DFT results

At the sX-LDA level, the AuCu3-type YTl$_3$ (111) surface (space group Pm-3m) (thickness t = 8.1 Å) (remark: doubtful) shows an electronic DOS in a window of about ±0.2 eV centered on the Fermi energy of 0.624 states/eV per atom.
At the DFT (r2SCAN) level, the MgLaPd$_2$Ge$_2$ (10-10) surface (space group P-3m1) (thickness t = 7.5 Å) shows a surface formation energy of 1.4 J/m².
According to hybrid DFT (HSE06), the SrFe$_2$P$_2$ (101) surface (space group I4/mmm) (thickness t = 3.6 Å) has a calculated energy gap of 0.0 eV. Experimentally, bulk SrFe2P2 (I4/mmm) has a band gap of 0 eV (a metal, no gap).
According to DFT (PBEsol), the BaPbF$_6$ (11-20) surface (space group R-3) (thickness t = 7.4 Å) has an electron affinity (EA) of 6.0 eV.
At the MACE-MPA-0+D3(BJ) (machine-learned potential) level, InAl$_4$Sb$_5$ (space group Imm2) shows a VRH shear modulus G of 23.38 GPa, a polycrystalline Young's modulus (Hill) of 61.68 GPa, a Poisson's ratio (Voigt–Reuss–Hill average) of 0.319, a Vickers hardness predicted by an empirical model of 3.530 GPa, a polycrystalline longitudinal elastic wave velocity v$_l$ of 4.367 km/s and a S-wave velocity of the polycrystalline material of 2.251 km/s.
At the optB88-vdW level, the neutral I vacancy (1-fold site) in MnI$_4$ (space group P-1) (cell size N$_{atoms}$ = 30) shows a total spin moment per cell of 19.02 μ_B and a largest atomic spin magnetic moment of 3.726 μ_B.
At the r2SCAN+rVV10 level, the (11-20) surface of CoNiAl6 (space group R3m) (4.1 Å film) shows a magnetic moment of 0.4 Bohr magnetons per atom.
According to optB88-vdW, Sn$_2$Ge$_3$C (space group P3m1) (remark: doubtful: it includes the strain energy of another functional's geometry) has a ΔH$_f$ of 0.4 eV/atom.
According to DFT (r2SCAN), B2 CoFe has a spin polarization around the Fermi energy of -44.81 % and a largest atomic spin magnetic moment of 3.024 μ_B. Experiment gives it an ordered moment of 2.9 μB (for Fe).
At the SevenNet-0 (machine-learned potential) level, SrPbPt$_2$F$_{12}$ (space group R-3m) shows a mean atomic volume of 14 Å3/atom.
According to DFT (LDA), a La atom occupying a Ti lattice site (6-fold site) in α-Ti$_3$C$_2$Si (x_La = 16.7%) has an electronic DOS in a window of about ±0.4 eV centered on the Fermi energy of 0.282 states/eV per atom.
According to MS-B86bl, AuPb$_3$ (space group I-42m) has a calculated energy gap of 0.0 eV. Experimentally, it has a band gap of 0 eV (a metal, no gap).
According to DFT (r2SCAN), a thin (110)-oriented layer of CaYIr (t ≈ 7 Å, outermost Ca atoms replaced with Mg) has an electronic DOS in a window of about ±0.2 eV centered on the Fermi energy of 0.434 states/eV per atom.
At the HISS level, BiInSe$_3$ (space group Pnma) shows a calculated energy gap of 2.1 eV. Experiment gives BiInSe3 (alloy, R-3m) a band gap of 0.85 eV (film, optical).
At the hybrid DFT (HSE06) level, the CuCd$_2$InS$_4$ (100) surface (space group I-42m) (thickness t = 14.1 Å) shows an ionization potential of 5.6 eV.
According to DFT (PBEsol), the Ag$_4$Al$_3$ (001) surface (space group I4/mmm) (thickness t = 13.9 Å) has a surface formation energy of 1.4 J/m².
At the SevenNet-l3i5 (machine-learned potential) level, Nb$_4$CoPt$_3$Ge$_4$ (space group Pm) shows a VRH shear modulus G of 49.15 GPa, a polycrystalline Young's modulus (Hill) of 135.8 GPa, a frequency of the highest optical mode at Γ in the computed cell of 268.8 cm^-1, a mixing energy relative to NbCoGe and NbPtGe in the Pnma structure of 4.117 meV atom⁻¹, a Poisson's ratio (Voigt–Reuss–Hill average) of 0.381 and a polycrystalline longitudinal elastic wave velocity v$_l$ of 4.744 km/s.
According to DFT (LDA), an In atom occupying an Au lattice site in Ta$_4$AuC$_3$ (space group P6$_3$/mmc) (x_In = 25%) has an electronic DOS in a window of about ±0.4 eV centered on the Fermi energy of 0.359 states/eV per atom.
At the LAK level, the neutral P vacancy (site 3 of 4) in In$_5$NP$_4$ (space group Cm) (cell size N$_{atoms}$ = 30) (remark: doubtful: the moment doesn't fit the electron count, so bands are partly filled on this k-mesh) shows a total spin moment per cell of 0.556 μ_B and a largest atomic spin magnetic moment of 0.084 μ_B.
At the DFT (LDA) level, NpSi$_2$ (space group C2/c) shows an electronic DOS in a window of about ±0.4 eV centered on the Fermi energy of 1.921 states/eV per atom and a largest atomic spin magnetic moment of 3.249 μ_B.
At the SOGGA level, the (100) surface of RbMgAgTe2 (space group I-4m2) (13.4 Å film) shows an ionization potential of 4.3 eV.
At the DFT (LDA) level, a thin (11-20)-oriented layer of PbTe (t ≈ 11 Å, outermost Pb atoms replaced with Ge) shows a calculated energy gap of 0.0 eV.
At the r2SCAN+rVV10 level, a Mo atom occupying a Hf lattice site in Hf$_2$Zr$_3$CrN$_6$ (space group P-3m1) (substituted fraction x = 1/6) (remark: doubtful) shows a total spin moment per cell of 7.433 μ_B.
According to DFT (PBEsol), the (110) surface of Ca2PtAu (space group P4/mmm) (12.4 Å film) has a surface formation energy of 0.8 J/m².
According to optPBE-vdW, Bi substituting for Cu in stannite Cu2CdSiTe4 (space group I-42m) (1 in 8) (remark: doubtful: it includes the strain energy of another functional's geometry) has a substitution energy E$_{sub}$ of 2.2 eV.
According to DFT (r2SCAN), the CrRu$_2$ (100) surface (space group C2/m) (thickness t = 18.5 Å) has a surface formation energy of 2.8 J/m².
At the DFT (r2SCAN) level, a Na atom occupying a K lattice site in a sheet of KOsOBr$_4$ (substituted fraction x = 1/4) shows a spin polarization around the Fermi energy of -8.76 % and a largest atomic spin magnetic moment of 0.213 μ_B.
At the DFT (PBEsol) level, a Ga atom occupying a Ge lattice site (next to 6 Hf and 3 Pd) in HfPdGe (space group P31m) (substituted fraction x = 1/9) shows an electronic DOS in a window of about ±0.4 eV centered on the Fermi energy of 0.469 states/eV per atom.
According to DFT (r2SCAN), Bi substituting for Ge (4-fold site) in Sr2MgRh4Ge3 (space group C222) (1 in 9) has a substitution energy E$_{sub}$ of 0.5 eV.
At the PBEsol+DMFT level, SrFeRhAs2 (space group I-4m2) shows a max. long-lived d moment (PM state) of 0.457 μ_B and a highest instantaneous on-site magnetic moment of the d electrons of 1.869 μ_B.
At the DFT (r2SCAN) level, BaSrNb$_4$O$_{12}$ (space group P2/m) shows an average distance between Ba and its 10 nearest neighbours of 2.824 Å and an average distance between Sr and its 10 nearest neighbours of 2.780 Å.
According to PBEsol+D3(BJ), a Zn atom occupying a B lattice site (4-fold site) in alpha-KB$_3$H$_8$ (x_Zn = 16.7%) has a total spin moment per cell of 1 μ_B and a largest atomic spin magnetic moment of 0.129 μ_B.